ZnSc2Se4 (space group Pnma), start: r²SCAN; GW (G0W0 from r2SCAN); calculated band gap 2.58 eV [measured: ZnSc2Se4 (Fd-3m): band gap 1.35 eV (powder, diffuse reflectance)]
HfNI (space group Cmcm); derived from perturbation theory for the dielectric response (r2SCAN); birefringence within the layers 0.291
BaN6 (space group P63/m); r²SCAN; net moment 0.29 μB per atom
Re3C (space group P63/mmc); r²SCAN; net moment 0.00 μB per atom
PdSi5P4 (space group I-4); r2SCAN+rVV10; energy of formation -0.22 eV per atom
KHClF (space group Ima2); HSE; calculated band gap 6.53 eV
MoAsP (space group Cmc21); r2SCAN, quasi-harmonic to first order; mean linear thermal expansion at 300 K by r2SCAN 6.4 10⁻⁶/K; mean linear thermal expansion from 300 to 1000 K by r2SCAN 7.1 10⁻⁶/K; mean Grüneisen parameter at 300 K by r2SCAN 1.38
Pt4Ba3Sb2 (space group P-62m); r2SCAN+rVV10; volume 27.9 Å³ per atom
VAlCa2O6 (space group P21/c), temperature: 600, bands: hse06, doping: 21; Boltzmann transport with scattering in proportion to the density of states (r2SCAN's bands fitted to HSE06's, with spin-orbit coupling); Seebeck coefficient with 10²¹ electrons per cm³ at 600 K, with scattering in proportion to the density of states -146 μV/K; Seebeck coefficient with 10²¹ holes per cm³ at 600 K, with scattering in proportion to the density of states 226 μV/K
BaHI (space group P4/nmm); GGA-PBEsol; density 5.36 g/cm³ [measured: density 4.8 g/cm³ (PbClF type, 298 K)]
AlKSe2 (space group C2/c), without spin polarization; r2SCAN+rVV10; energy of formation -1.31 eV per atom
β-PbO; r2SCAN+rVV10, at 0 K, by one route; spontaneous polarisation 0.0 μC/cm²
In3Pd4Y (space group Im-3m); r²SCAN; share of sunlight that a flat surface absorbs 36 %; plasmonic quality −ε1/ε2 at 633 nm 1.00; reflectance at 633 nm 67 %; transmittance of daylight through a film 10 nm thick 47 %; contrast of the reflectance between polarisations at 633 nm 0 points; ratio of the second-greatest to the greatest of the three principal plasma energies 1
CaSr3Li4As4 (space group P63mc); DD-r2SCANH with spin-orbit coupling; calculated band gap 2.00 eV
Au2BaS2 (space group I41/amd); r2SCAN+rVV10; volume 26.3 Å³ per atom [measured: volume 26.10 Å³/atom (293 K, diffraction)]
K2NaCrF6 (space group Fm-3m); PBEsol, harmonic; lowest optical phonon at Γ (negative if imaginary) by PBEsol -39 cm⁻¹; highest phonon at Γ without the LO shift by PBEsol 551 cm⁻¹; lowest phonon among the waves that double the cell (negative if imaginary) by PBEsol -34 cm⁻¹; most imaginary phonon (negative, or 0 if there is none) by PBEsol -39 cm⁻¹; top of the phonon spectrum by PBEsol 599 cm⁻¹